Calculated properties

When Ta3NbIr2Al6 (space group P3m1) is calculated with r2SCAN meta-GGA, the density of electronic states g(E) within roughly 0.4 eV on either side of the Fermi level is 0.500 states/eV per atom and the mixing energy relative to Ta2IrAl3 and Nb2IrAl3 in the P63/mmc structure is 0.617 meV/atom.
When the point defect Mo_Zr in Hf2ZrS3Se3 (space group R3) (1-in-4 replacement) is calculated with HSE06 hybrid DFT (remark: doubtful: it includes the strain energy of another functional's geometry), the substitution energy E_sub is 4.10 eV.
We ran MACE-MPA-0+D3(BJ) (machine-learned potential) on K2PtI2Br2 (space group Cmmm) and found that its V/N is 36.3 Å^3/atom.
We ran DFT-LDA on the (0001) surface of Ta3C2 (space group R-3c) (film 9.9 angstroms in thickness) (remark: doubtful: it includes the strain energy of another functional's geometry) and found that its γ_surf is 3.97 J/m2.
We ran WC on the (010) surface of MgPb2SnSe4 (space group C2/m) (8.3 Å film) and found that its ionization potential (IP) is 4.66 eV.
We ran HSE06 hybrid DFT on the point defect Al_Be in BeZn3Te4 (space group P3m1) (1-in-4 replacement) (remark: doubtful) and found that its cell spin magnetic moment is 0.000 μB and its max. atomic spin moment ms is 0.000 μB.
When the point defect As_i× in Sr8AuAs5 (space group I-4) (28 atoms per supercell) is calculated with r2SCAN meta-GGA, the displacement d_max of the most displaced host atom is 2.025 Å.
We ran DD-r²SCANH on Ga substituting for Pb in TiPdPb (space group F-43m) (1 in 8) and found that its theoretical energy gap between occupied and unoccupied states is 0.000 eV.
We ran SevenNet-0 (machine-learned potential) on the point defect O_C in TiTaC2 (space group I41/amd) (1-in-16 replacement) and found that its substitution energy E_sub is -2.98 eV.
We ran MEAM (force field) on MnFe7 (space group Cmmm) and found that its G_VRH is 81.42 GPa, its Hill Young's modulus EH is 210.5 GPa, its Poisson's ratio from the Hill-averaged bulk and shear moduli is 0.292, its longitudinal wave velocity of the polycrystalline aggregate is 5.947 km s⁻¹, its vt (polycrystal) is 3.222 km s⁻¹ and its Debye temperature derived from elastic moduli is 470.2 K.
We ran PET-OMat-S (machine-learned potential) on the (100) surface of Ir4Co5 (space group I4/mmm) (film 7.7 angstroms in thickness) and found that its γ_surf is 2.77 J/m2.
We ran r2SCAN meta-GGA on SrRh2As2 (space group P21/c) and found that its density of electronic states g(E) within roughly 0.4 eV on either side of the Fermi level is 0.392 states/eV per atom.
We ran PBEsol+U on the point defect Cu_Pd× in PdCuGaO4 (space group Imma) (28 atoms per supercell) and found that its cell spin magnetic moment is 3 μB and its max. atomic spin moment ms is 0.758 μB.
Experiment gives KO3Br (R3m) a volume of 16.95 Å³/atom (diffraction). When KO3Br (space group R3m) is calculated with DFT (PBEsol), the V/N is 16.6 Å^3/atom.
When the (100) surface of ZnInNO (space group Pca21) (8.8 Å film) is calculated with HSE06 hybrid DFT, the theoretical VBM–CBM gap is 1.51 eV.
We ran HSE06 hybrid DFT on the (110) surface of Pd2Ni2Zn3 (space group R-3m) (10.5 Å film) and found that its WF is 4.01 eV.